BaZnO2 (P3121): calculated and measured properties

Volume. Calculations give 17.06 Å³/atom with mBEEF, 16.79 Å³/atom with r²SCAN, 17.62 Å³/atom with BEEF-vdW, 16.29 Å³/atom with HSEsol, 17.4 Å³/atom with PBE, 17.07 Å³/atom with rigid-ion Morse (force field), 16.09 Å³/atom with LDA, 17.64 Å³/atom with MACE-MPA-0 (machine-learned potential), 17.42 Å³/atom with B3LYP, 16.58 Å³/atom with r²SCAN+rVV10, 16.65 Å³/atom with vdW-DF-cx, 18.37 Å³/atom with vdW-DF2, 16.82 Å³/atom with AFQMC on the volume (with the RPA's size correction) and 16.45 Å³/atom with PBEsol. In the lab it is 17.00 Å³/atom (diffraction) and 16.84 Å³/atom (diffraction).

Lattice constant a. Calculations give 5.887 Å with HSE06, 5.97 Å with PBE, 5.88 Å with r²SCAN and 5.864 Å with PBEsol. Measurements give 5.927 Å (diffraction) and 5.886 Å (hexagonal, distorted low-quartz type).

Lattice constant c. Calculations give 6.826 Å with PBE, 6.727 Å with HSE06, 6.729 Å with r²SCAN and 6.699 Å with PBEsol. Measurements give 6.707 Å (hexagonal, distorted low-quartz type) and 6.734 Å (diffraction).